Simulation summary

r²SCAN+rVV10 gives Pt3Pb2Te2 [P-3m1, no. 164] a volume of 23.2 Å³ per atom.
DFT (r2SCAN) predicts that Mg2Au2InGa [P-4m2, no. 115] has a volume of 21.1 Å³ per atom.
DFT (r2SCAN) predicts that MgAu5 [Cmmm, no. 65] has a volume of 17.4 Å³ per atom.
r²SCAN+rVV10 gives MgSnSeBr2 [Cmcm, no. 63] a volume of 27.4 Å³ per atom.
hybrid DFT (HSE06) gives CuScTeSe [P21/m] a volume of 24.8 Å³ per atom.
DFT (r2SCAN) gives LuInS2 [R-3m, no. 166] a volume of 24.6 Å³ per atom.
DFT (r2SCAN) gives CeRh4B4 [P42/nmc] a volume of 11.8 Å³ per atom.
r²SCAN+rVV10 predicts that CsAuO [Cmcm, no. 63] has a volume of 29.1 Å³ per atom. In the lab, CsAuO (I4/mmm) shows a volume of 26.54 Å³/atom (diffraction).
DFT-PBEsol predicts that KMoO3F [Pnma, no. 62] has a volume of 15.7 Å³ per atom.
DFT (r2SCAN) predicts that LiZrCu2 [Fm-3m, no. 225] has a volume of 15.0 Å³ per atom.
DFT (r2SCAN) predicts that CsRbSc2O4 [Pm, no. 6] has a volume of 15.5 Å³ per atom.
DFT (r2SCAN) gives KTlNb2O6 [R3m, no. 160] a volume of 13.4 Å³ per atom.
DFT (r2SCAN) gives Cd5Ti7SnO20 [P1, no. 1] a volume of 11.4 Å³ per atom.
r²SCAN+rVV10 gives Rb2NaYSb2 [P-4m2, no. 115] a volume of 37.6 Å³ per atom.
DFT (r2SCAN) gives BaSr [Pm-3m, no. 221] a volume of 60.6 Å³ per atom.
r²SCAN+D4 predicts that HfTiCl4 [Cm, no. 8] has a volume of 20.4 Å³ per atom.
hybrid DFT (HSE06) gives Ca3SbP [Pnma, no. 62] a volume of 30.8 Å³ per atom.
DFT (r2SCAN) predicts that LiIr3 [P63/mmc, no. 194] has a volume of 13.5 Å³ per atom. As measured, LiIr3 (Imm2) has a volume of 13.57 Å³/atom (diffraction).
DFT (r2SCAN) gives YGa [Cmcm, no. 63] a volume of 23.9 Å³ per atom. When it is measured, the volume is 23.79 Å³/atom (diffraction).
rev-vdW-DF2 gives TlSbS4 [P4/nbm, no. 125] a volume of 23.7 Å³ per atom.
r²SCAN+D4 gives LiNbF6 [R-3, no. 148] a volume of 12.9 Å³ per atom.
DFT (r2SCAN) predicts that Cs2Ta3ReO12 [R3m, no. 160] has a volume of 15.8 Å³ per atom.
DFT (r2SCAN) gives LiCaAl4 [F-43m, no. 216] a volume of 19.9 Å³ per atom.
r²SCAN+rVV10 predicts that Li2TeCl6 [P42/mnm] has a volume of 22.8 Å³ per atom.